[r2SCAN meta-GGA] Pb2Be8AlTaO14 (space group Pmc21): crystallographic density Dx = 6.63 g/cm3, E_compound − E_competing phases = 33 meV per atom, cohesion energy = 6.11 eV/atom
[r2SCAN meta-GGA] Na2TcO4F (space group I41/amd): volume per atom = 16.1 A^3/atom
[r2SCAN+D4] BPO4NH3 (space group P3, no. 143), (10-12) surface: specific surface energy = 0.83 J/m2
[r2SCAN meta-GGA] Ti3Rh2Se7S (space group Cm, no. 8): formation enthalpy = -1.05 eV/atom
[r2SCAN+U] trizinc divanadate (space group P4332, no. 212): K0 = 124 GPa [measured: Zn3V2O8 (orthorhombic ambient phase, Cmce): bulk modulus = 120 GPa (300 K, high-pressure synchrotron powder XRD)]
[r2SCAN+rVV10] thallium indium sulfide-II (space group R-3m, no. 166), (0001) surface: ionization potential (IP) = 4.49 eV
[r2SCAN meta-GGA] half-Heusler CuMgSb: volume per atom = 19.7 A^3/atom [measured: volume = 19.55 Å³/atom (diffraction)]
[r2SCAN meta-GGA] TiVC2 (space group Fd-3m): volume per atom = 9.5 A^3/atom
[r2SCAN+U] MnNiF4 (space group P21/c, no. 14): K0 = 121 GPa
[r2SCAN meta-GGA] Ba12Sr4Ca7GeMo8O48 (space group Cm, no. 8), (011) surface (remark: may be polar): specific surface energy = 1.07 J/m2
[r2SCAN+rVV10] AgTaF8 (space group Cmcm): formation enthalpy = -2.53 eV/atom
[HSE06 hybrid DFT] Lu2Sn2O7 (space group Fd-3m): total magnetic moment per atom = 0.00 μB/atom
[r2SCAN meta-GGA] Gd2BiO2 (space group I4/mmm): volume per atom = 20.8 A^3/atom
[r2SCAN+rVV10] tetrarooseveltite (bismuth(III) arsenate): total magnetic moment per atom = 0.00 μB/atom
[r2SCAN meta-GGA] In4Sr5 (space group Pnma, no. 62): crystallographic density Dx = 4.28 g/cm3, E_compound − E_competing phases = 51 meV per atom, cohesion energy = 2.53 eV/atom, electronic density of states at the Fermi level N(EF) = 0.59 per eV per atom
[r2SCAN meta-GGA] Sn4Cu5Ni2Sb4 (space group Cm, no. 8): formation enthalpy = -0.03 eV/atom